First-principles data

| compound | space group | case | observed | theory | remark | result |
|---|---|---|---|---|---|---|
| Al3GaP4 | P-43m | - | - | CHGNet 0.3.0 (machine-learned potential) | - | highest Γ-point phonon frequency of the simulation cell 264.0 cm^-1; energy of mixing ΔE_mix (reference states: GaP and AlP, both in space group F4̄3m) -4.096 meV/atom |
| Na₃WMo₂O₆ | C2/m | - | - | PBE | - | incompressibility 149 GPa |
| TiNiAl₄ | Amm2 | (010) facet, 5.9 Å thick film | - | PBEsol | - | mean nearest-neighbour (NN) spacing 2.550 Å; vertical distance between the film's topmost and bottommost nuclei 4.307 Å; minimum interatomic distance 2.381 Å |
| K₂HgO₂ | I4/mmm | (100) facet, 7.8 Å thick film | - | MS2 | - | CBM depth below vacuum 1.29 eV |
| Heusler MnNi₂Sn | - | - | saturation moment per atom = 1.012 μB (saturation magnetisation) | PBEsol | - | magnetization M 0.99 Bohr magnetons per atom |
| KHgSb | P63/mmc | (11-20) surface, 9.6 Å film | KHgSb (P63/mmc): band gap = 0.2 eV (roughly, an indirect gap, at 10 K, by angle-resolved photoemission, on a single crystal) | PBEsol | - | calculated E_gap 0.78 eV |
| TlI | Cmcm | sheet, 2 layers | TlI (Cmcm): electron affinity = 3 eV | HSE06@PBE | - | CBM depth below vacuum 2.64 eV |
| Tl₃AlGa₂Se₅Te | Cm | - | - | PBE+D3(BJ) | - | V/N 28.4 Å³/atom |
| Ni₂SbTe₂ | P6₃/mmc | Mn incorporated on the Ni sublattice, doped with 8.33% manganese | - | rev-vdW-DF2 | - | mean density of states in a window of roughly ±0.4 eV centred on EF 0.561 states/eV per atom; spin polarisation of the electronic states near the Fermi level -2.64 %; total spin moment per cell 2.822 Bohr magnetons; maximum local spin moment 2.822 Bohr magnetons |
| Si₃N₄ | - | slab cut parallel to the (0001) plane, around 7 Å in thickness | - | PW91 | - | IP 5.82 eV |
| WRu3 | P63/mmc | (0001) surface, 4.3 Å film | - | PBEsol | - | mean nearest-neighbour (NN) spacing 2.507 Å; vertical distance between the film's topmost and bottommost nuclei 2.018 Å; minimum interatomic distance 2.507 Å |
| ordered LaI₁.₅Br₁.₅ | P3 | neutral Br on the I site, pure-element reservoirs, 24-atom supercell | - | PBE | doubtful: it includes the strain energy of another functional's geometry | ΔEf -0.68 eV |